- 1T-Se2Ta: r2SCAN+rVV10 bare plasma frequency ω_pl 4.46 eV, Fermi-surface rms average of v_F 5.65 ×10⁵ m/s, figure of merit ρ_0λ 14.7 ×10⁻¹⁶ Ω m², smallest principal plasma frequency 2.32 eV, maximum plasma frequency 5.21 eV, ρλ product along the best axis 11.2 ×10⁻¹⁶ Ω m² [experiment: Se2Ta (P63/mmc): plasma energy 0.746 eV (single crystal, along c, polarised reflectivity)]
- tetragonal CaPd9Zr2 in No. 123: r2SCAN meta-GGA bare plasma frequency ω_pl 3.60 eV, Fermi-surface rms average of v_F 5.60 ×10⁵ m/s, figure of merit ρ_0λ 22.9 ×10⁻¹⁶ Ω m², smallest principal plasma frequency 3.52 eV, maximum plasma frequency 3.63 eV, ρλ product along the best axis 21.7 ×10⁻¹⁶ Ω m²
- tetragonal Ge5SbTe4 in No. 139: r2SCAN+rVV10 bare plasma frequency ω_pl 3.77 eV, Fermi-surface rms average of v_F 6.26 ×10⁵ m/s, figure of merit ρ_0λ 25.2 ×10⁻¹⁶ Ω m², smallest principal plasma frequency 2.87 eV, maximum plasma frequency 4.15 eV, ρλ product along the best axis 21.8 ×10⁻¹⁶ Ω m²
- orthorhombic Mo2PSi in No. 44: r2SCAN meta-GGA bare plasma frequency ω_pl 4.27 eV, Fermi-surface rms average of v_F 4.49 ×10⁵ m/s, figure of merit ρ_0λ 13.0 ×10⁻¹⁶ Ω m², smallest principal plasma frequency 3.41 eV, maximum plasma frequency 4.77 eV, ρλ product along the best axis 10.5 ×10⁻¹⁶ Ω m²
- tetragonal RuSi2TiY in No. 119: r2SCAN meta-GGA bare plasma frequency ω_pl 2.94 eV, Fermi-surface rms average of v_F 4.27 ×10⁵ m/s, figure of merit ρ_0λ 25.8 ×10⁻¹⁶ Ω m², smallest principal plasma frequency 2.36 eV, maximum plasma frequency 3.20 eV, ρλ product along the best axis 22.0 ×10⁻¹⁶ Ω m²
- orthorhombic CaLa3Mg4 in No. 47: r2SCAN meta-GGA bare plasma frequency ω_pl 2.36 eV, Fermi-surface rms average of v_F 2.77 ×10⁵ m/s, figure of merit ρ_0λ 26.2 ×10⁻¹⁶ Ω m², smallest principal plasma frequency 1.95 eV, maximum plasma frequency 2.66 eV, ρλ product along the best axis 23.1 ×10⁻¹⁶ Ω m²
- Zr2NiN in Cmcm: r2SCAN meta-GGA bare plasma frequency ω_pl 4.47 eV, Fermi-surface rms average of v_F 4.87 ×10⁵ m/s, figure of merit ρ_0λ 12.9 ×10⁻¹⁶ Ω m², smallest principal plasma frequency 2.06 eV, maximum plasma frequency 5.52 eV, ρλ product along the best axis 8.74 ×10⁻¹⁶ Ω m²
- tetragonal AlCSc2Sn in No. 123: r2SCAN meta-GGA bare plasma frequency ω_pl 4.17 eV, Fermi-surface rms average of v_F 4.82 ×10⁵ m/s, figure of merit ρ_0λ 14.9 ×10⁻¹⁶ Ω m², smallest principal plasma frequency 4.13 eV, maximum plasma frequency 4.24 eV, ρλ product along the best axis 13.9 ×10⁻¹⁶ Ω m²
- monoclinic CSc6Se3 in No. 14: r2SCAN meta-GGA bare plasma frequency ω_pl 1.55 eV, Fermi-surface rms average of v_F 1.68 ×10⁵ m/s, figure of merit ρ_0λ 36.6 ×10⁻¹⁶ Ω m², smallest principal plasma frequency 1.45 eV, maximum plasma frequency 1.72 eV, ρλ product along the best axis 29.5 ×10⁻¹⁶ Ω m²
- rhombohedral Ba2IrRhZn6 in No. 166: r2SCAN meta-GGA bare plasma frequency ω_pl 3.01 eV, Fermi-surface rms average of v_F 3.95 ×10⁵ m/s, figure of merit ρ_0λ 24.7 ×10⁻¹⁶ Ω m², smallest principal plasma frequency 2.89 eV, maximum plasma frequency 3.25 eV, ρλ product along the best axis 21.7 ×10⁻¹⁶ Ω m²
- Zr3TiC2Sb2 in P3m1: r2SCAN meta-GGA bare plasma frequency ω_pl 4.63 eV, Fermi-surface rms average of v_F 5.13 ×10⁵ m/s, figure of merit ρ_0λ 12.4 ×10⁻¹⁶ Ω m², smallest principal plasma frequency 3.54 eV, maximum plasma frequency 5.08 eV, ρλ product along the best axis 10.2 ×10⁻¹⁶ Ω m²
- trigonal BaCaPd2Zn2 in No. 164: r2SCAN meta-GGA bare plasma frequency ω_pl 4.13 eV, Fermi-surface rms average of v_F 6.49 ×10⁵ m/s, figure of merit ρ_0λ 20.2 ×10⁻¹⁶ Ω m², smallest principal plasma frequency 1.94 eV, maximum plasma frequency 4.87 eV, ρλ product along the best axis 15.1 ×10⁻¹⁶ Ω m²